Compound & Symmetry & Case & Method & Theoretical VBM–CBM gap [eV] & observed \\
\hline
Nb$_{2}$TiSiC$_{4}$ & P3m1 & +2.4% uniaxial strain along [11-20] & LDA & 0.00 & - \\
wurtzite GaP & P63mc & - & HSE06 & 2.21 & GaP (P63mc): band gap = 2.19 eV (nanostructure, film, 10 K, photoluminescence excitation) \\
BaPdSi$_{3}$ & I4mm & - & mBEEF & 0.00 & - \\
Mg$_{2}$Pb$_{3}$S$_{3}$Se$_{2}$ & R$\bar{3}$m & - & LDA & 0.44 & - \\
W$_{2}$MoRu & Fm$\bar{3}$m & on the lattice of Nb2MoRu & r2SCAN+rVV10+SOC & 0.00 & - \\
FrBe$_{2}$BO$_{3}$F$_{2}$ & R32 & +1% biaxial strain in the (0001) plane & BEEF-vdW & 5.51 & - \\
aluminum arsenide & Pa$\bar{3}$ & - & M06-SX & 1.16 & AlAs (F-43m): band gap = 2.16 eV (approximate) \\
RuSeF & P3m1 & on the lattice of RuSF & HSE06 & 1.31 & - \\